Computed values

compound	symmetry	case	functional	remark	result	expt.
AuGeSc	F-43m	-	AM05	-	ΔEf -0.73 eV atom⁻¹	-
Sc2HfCu2	P-3m1	-	r²SCAN	-	electronic DOS in a window of about ±0.2 eV centered on the Fermi energy 0.926 states/eV per atom; orientationally averaged unscreened plasma frequency 2.611 eV; Drude plasma frequency for light polarized in the basal plane 2.676 eV; bare c-axis plasma frequency ωp,c 2.475 eV; product of resistivity and electron mean free path along the c direction 25.30 10⁻¹⁶ Ω m²	-
BiSb2Sr2	Immm	-	GGA-PBEsol	-	electronic DOS in a window of about ±0.2 eV centered on the Fermi energy 0.411 states/eV per atom	-
Al8NP7	P-4m2	-	r2SCAN+D4	-	calculated lowest direct bandgap 1.309 eV	-
Rb2HgGeSe4	I-42m	-	TASK	-	calculated VBM–CBM gap 2.43 eV	-
Sn3Ge2SiN8	R3m	-	HSE	without LO-TO splitting	highest-frequency Γ mode without LO–TO splitting 825 1/cm	-
PtSe6SnTi	Cm	-	evGW@r2SCAN	-	calculated VBM–CBM gap 1.38 eV	-
AlBGa2Sb4	P3m1	+1% biaxial strain in the (0001) plane	GGA-PBEsol	-	V/N 26.3 A^3/atom	-
As2Cd	I4122	-	HSE	-	calculated lowest direct bandgap 1.497 eV	-
In2NPt6	Fm-3m	-	SOGGA	-	lowest zone-center optical phonon frequency (negative if imaginary) 20.74 1/cm	-
Mg2S4TeZn3	R3m	-0.75% biaxial strain in the (0001) plane	optB88-vdW	doubtful: the gap is so narrow that the bands may be crossed or inverted	calculated lowest direct bandgap 0.139 eV	-
CaGeO3	Cmcm	-	PET-MAD-S 1.6 (machine-learned potential)	-	V/N 10.4 A^3/atom	CaGeO3 (Pnma): volume = 10.32 Å³/atom (diffraction)
Cd3Ga2Si2Sr2Zn	C2	-	PET-OMat-S (machine-learned potential)	-	ΔEf -0.30 eV atom⁻¹	-
Be2Zn3SSe4	R3m	at 6 GPa	AK13	-	mean high-frequency relative permittivity 5.411; directionally averaged long-wavelength refractive index 2.326; birefringence (ne − no) 0.022	-
delafossite CuO2Sc	R-3m	+0.5% biaxial strain in the (11-20) plane	r2SCAN0	-	calculated lowest direct bandgap 4.707 eV; energy difference ΔE with respect to the unstrained lattice 0.703 meV atom⁻¹; average in-plane stress (tensile positive) 1.780 GPa	unstrained CuO2Sc (3-layer polytype, R-3m): optical gap = 3.88 eV (powder, UV-vis absorption spectra)
ordered Ta0.5Nb0.5Co3	Fm-3m	+1% biaxial strain in the (110) plane	r²SCAN	-	electronic DOS in a window of about ±0.2 eV centered on the Fermi energy 0.727 states/eV per atom; energy difference ΔE with respect to the unstrained lattice 3.948 meV atom⁻¹; average in-plane stress (tensile positive) 5.273 GPa	-
Ag3CoLa2Si4	C222	-	mBEEF	not the ground state; doubtful: it includes the strain energy of another functional's geometry	mixing energy relative to LaAg2Si2 and LaCo2Si2 in the I4/mmm structure 23.75 meV atom⁻¹	-
AgCu2Ta	P4/mmm	-	r²SCAN	doubtful	phonon-limited basal-plane resistivity at 300 K 21.69 μΩ-cm; phonon resistivity ρph parallel to c at T = 300 K 48.64 μΩ-cm; electron-phonon interaction constant lambda 0.718; electron mean free path at 300 K 3.882 nm	-
Ba2BrClMgS2	I4mm	-	r²SCAN	-	ΔEf -2.35 eV atom⁻¹	-
MgCuO2	Cmme	-	mBEEF	-	electronic DOS in a window of about ±0.2 eV centered on the Fermi energy 0.255 states/eV per atom	-
Ba2Cl2O2Zn	C2/m	-	HSE	-	V/N 23.6 A^3/atom	-
AgS2Y	Pmm2	-	GGA-PBEsol	-	electronic DOS in a window of about ±0.2 eV centered on the Fermi energy 0.106 states/eV per atom; Hill shear modulus 28.94 GPa; Young's modulus (Voigt–Reuss–Hill average) 76.10 GPa; Voigt-Reuss-Hill Poisson ratio ν_VRH 0.315; polycrystalline longitudinal sound velocity 4.457 km/s; polycrystalline shear wave velocity 2.317 km/s	-
Mn7Pd	Fm-3m	-	GGA-PBEsol	-	electronic DOS in a window of about ±0.2 eV centered on the Fermi energy 1.443 states/eV per atom; spin polarization near EF 18.03 %; largest on-site spin moment 1.635 μ_B	-
Ag5In	R32	-	GGA-PBEsol	without LO-TO splitting	highest-frequency Γ mode without LO–TO splitting 171 1/cm	-